DFT results

| Formula | Space group | System | Functional | Cell volume per atom [Å³ per atom] | measured |
|---|---|---|---|---|---|
| InGaAl2N4 | Ama2 | - | PET-OMat-S (machine-learned potential) | 12.1 | - |
| GeBiSbTe4 | R3m | +1.2% uniaxial strain along [1-100] | LDA | 30.6 | - |
| Sn3As5 | R3m | at 1 GPa | PBEsol | 22.7 | - |
| NiAs-type MoN | - | - | LDA | 9.7 | MoN (P63mc): volume 10.01 Å³/atom (diffraction) |
| In3P2Sb | I-4m2 | - | MACE-MPA-0 (machine-learned potential) | 29.6 | - |
| ZrPtSi | F-43m | - | PBE | 19.2 | ZrPtSi (Pnma): volume 16.17 Å³/atom (295 K, diffraction) |
| δ-WN | P-6m2 | +0.5% uniaxial strain along [1-100] | r2SCAN | 10.3 | unstrained WN (P-6m2): volume 10.23 Å³/atom (diffraction) |
| AlInO3 | R3c | at 5 GPa | PBE | 10.2 | - |